Debye temperature: theory against experiment

CrSBr (Pmmn)
- calculated, r²SCAN+rVV10: 293 K
- measured: 245 K (single crystal, calorimetric, T^3 term of specific heat)

fluorapatite (Ca5(PO4)3F)
- calculated, DFT-r2SCAN: 535 K
- measured: 550 K (calorimetric, low-temperature heat capacity)

rock-salt PbSe
- calculated, DFT-HSE06: 206.4 K
- calculated, PET-MAD-S 1.6 (machine-learned potential): 178 K
- calculated, DFT-PBE: 197.8 K
- measured: 138 K (200 K, calorimetric)

Rh (Fm-3m)
- calculated, DFT-HSE06: 515 K
- calculated, DFT-PBEsol: 516.5 K
- calculated, PBE0: 524 K
- measured: 480 K (low-temperature value)

chiral clathrate Ba6Ge25
- calculated, revPBE: 205 K
- calculated, DFT-PBE: 216 K
- calculated, DFT-PBEsol: 243 K
- measured: 255 K (clathrate type-IX)
- measured: 250 K (type-IX clathrate, calorimetric, heat capacity)

GdRh (Pm-3m)
- calculated, DFT-PBEsol: 194 K
- calculated, DFT-HSE06: 230 K
- calculated, DFT-PBE: 196 K
- measured: 198 K (CsCl type, polycrystal, calorimetric, heat pulse calorimetry)

type-I clathrate Ba4Cu3Ge20
- calculated, DFT-r2SCAN: 275 K
- calculated, DFT-PBE: 241 K
- calculated, DFT (LDA): 262 K
- measured: 306 K (clathrate, calorimetric, heat capacity)
- measured: 258 K (clathrate, single crystal, single-crystal X-ray diffraction)
- measured: 283 K (clathrate, X-ray powder diffraction)

YCo2Ge2 (I4/mmm)
- calculated, DFT-r2SCAN: 416 K
- measured: 400 K (single crystal, calorimetric, relaxation calorimetry)

gupeiite (Fe3Si)
- calculated, DFT-PBEsol: 567 K
- calculated, DFT-r2SCAN: 345 K
- calculated, DFT-PBE: 536 K
- measured: 477 K

Ruddlesden-Popper SrLa2Al2O7
- calculated, DFT-r2SCAN: 577 K
- calculated, DFT-HSE06: 581 K
- measured: 586 K (polycrystal, 88.1% dense, from elastic constants, ultrasonic sound velocities)

MnGa4 (Im-3m)
- calculated, DFT-HSE06: 374 K
- calculated, DFT-r2SCAN: 409 K
- calculated, DFT (LDA): 434 K
- measured: 389 K (cubic PtHg4 type, calorimetric, relaxation calorimetry)

hexagonal ZrRuP
- calculated, DFT-r2SCAN: 461 K
- measured: 345 K (calorimetric, low-temperature specific heat)

pyrochlore Sm2Zr2O7
- calculated, DFT-r2SCAN: 530 K
- measured: 513.3 K (from elastic constants, ultrasonic pulse-echo)

tetragonal TlSe
- calculated, DFT-PBE: 114.8 K
- calculated, DFT (LDA): 147 K
- calculated, PBE0: 131 K
- measured: 180 K (tetragonal)

AlB2-type TaB2 (P6/mmm)
- calculated, DFT-r2SCAN: 649.4 K
- calculated, DFT-HSE06: 661.5 K
- calculated, DFT-PBE: 638.1 K
- measured: 452 K (calorimetric, low temperature, acoustic modes only convention, low-temperature heat capacity)

rock-salt LaTe (Fm-3m)
- calculated, DFT-r2SCAN: 195.4 K
- calculated, DFT-HSE06: 186.6 K
- calculated, DFT (LDA): 197.7 K
- measured: 175 K (NaCl type, calorimetric, from specific heat at helium temperatures)